First-principles data

## ordered Ta$_{0.5}$Nb$_{0.5}$C (P$\bar{6}$m2)
MACE-MPA-0 (machine-learned potential) results
formation energy from the elements: -0.44 eV/atom

## HfSiO$_{4}$ (P6$_{3}$mc)
DFT-PBEsol results
formation energy from the elements: -3.05 eV/atom
lab value: HfSiO4 (I41/amd): formation enthalpy = -2050 kJ/mol (powder, 298 K, drop solution calorimetry)

## NbNiPd (I4mm)
PET-OMat-S (machine-learned potential) results
formation energy from the elements: -0.29 eV/atom

## Li$_{2}$PtSb (F$\bar{4}$3m)
WC results
formation energy from the elements: -0.68 eV/atom

## Hf3TaIn8 (I4/mmm)
rev-vdW-DF2 results
remark: doubtful: it includes the strain energy of another functional's geometry
formation energy from the elements: -0.04 eV/atom

## Ru$_{2}$ZnP (P4/mmm)
SCAN results
formation energy from the elements: -0.28 eV/atom

## PdIn (P6$_{3}$/mmc)
DFT-PBEsol results
formation energy from the elements: -0.43 eV/atom
lab value: PdIn (Pm-3m): formation enthalpy = -122.8 kJ/mol (powder, 320 K, liquid-tin solution calorimetry)

## Cs$_{2}$MgPbS$_{4}$ (I$\bar{4}$2m)
optB86b-vdW results
formation energy from the elements: -1.05 eV/atom

## CaMg2Se3 (P-3m1)
DFT-PBEsol results
formation energy from the elements: -1.51 eV/atom

## WPtAg (P4/nmm)
RPA@r2SCAN results
remark: doubtful: it includes the strain energy of another functional's geometry
formation energy from the elements: -0.11 eV/atom

## AsBr5K2 (C2)
MACE-MPA-0 (machine-learned potential) results
formation energy from the elements: -1.26 eV/atom

## Ta$_{4}$CN$_{3}$ (Pm)
TM results
formation energy from the elements: -0.81 eV/atom

## AlB$_{3}$P$_{2}$As$_{2}$ (Cmm2)
r2SCAN+SOC results
formation energy from the elements: -0.14 eV/atom

## Ti$_{4}$TaMo$_{3}$Al$_{2}$ (P4mm)
DFT-HSE06 results
remark: doubtful: it includes the strain energy of another functional's geometry
formation energy from the elements: -0.28 eV/atom

## AlWCN (P3m1)
DFT (LDA) results
remark: doubtful: it includes the strain energy of another functional's geometry
formation energy from the elements: -0.48 eV/atom

## V$_{2}$TaWGe$_{8}$ (P$\bar{1}$)
DFT-PBEsol results
formation energy from the elements: -0.19 eV/atom

## ScZrGe2As2 (P4mm)
WC results
formation energy from the elements: -0.74 eV/atom

## InAlGaP$_{3}$ (Cc)
DFT (LDA) results
remark: doubtful: it includes the strain energy of another functional's geometry
formation energy from the elements: -0.40 eV/atom

## AgBS$_{2}$ (C2/c)
DFT-r2SCAN results
formation energy from the elements: -0.34 eV/atom

## HfZr$_{3}$Sn$_{2}$N$_{2}$ (P3m1)
optB88-vdW results
remark: doubtful: it includes the strain energy of another functional's geometry
formation energy from the elements: -1.21 eV/atom

## TaRu$_{5}$Si$_{4}$ (P4/mmm)
DFT-HSE06 results
formation energy from the elements: -0.79 eV/atom

## HfTaTi2N2 (Pm)
DFT-PBEsol results
formation energy from the elements: -1.31 eV/atom

## stannite Cu$_{2}$ZnSiS$_{4}$ (I$\bar{4}$2m)
DFT-r2SCAN results
formation energy from the elements: -0.69 eV/atom

## InGa$_{5}$N$_{4}$As$_{2}$ (P1)
DFT-HSE06 results
formation energy from the elements: -0.21 eV/atom

## TlGa2Al3As6 (P3m1)
DFT-HSE06 results
formation energy from the elements: -0.43 eV/atom

## Ga3AlN2P2 (R3m)
DFT-PBEsol results
formation energy from the elements: -0.31 eV/atom

## LaCu$_{2}$Al (P6$_{3}$/mmc)
DFT-PBEsol results
formation energy from the elements: -0.30 eV/atom

## Co$_{2}$TaSi$_{3}$ (P$\bar{4}$m2)
DFT-HSE06 results
formation energy from the elements: -0.31 eV/atom

## YPd$_{2}$CuGa$_{2}$ (P$\bar{3}$m1)
DFT-HSE06 results
remark: doubtful: it includes the strain energy of another functional's geometry
formation energy from the elements: -0.77 eV/atom

## ZrTiSe$_{5}$S (Pm)
HSE06+D3(BJ) results
formation energy from the elements: -1.15 eV/atom

## BaLaNb2O6 (P4/mmm)
vdW-DF-cx results
remark: doubtful: it includes the strain energy of another functional's geometry
formation energy from the elements: -3.12 eV/atom

## Cu$_{2}$PdZn$_{3}$ (P4/mmm)
MACE-MPA-0 (machine-learned potential) results
formation energy from the elements: -0.24 eV/atom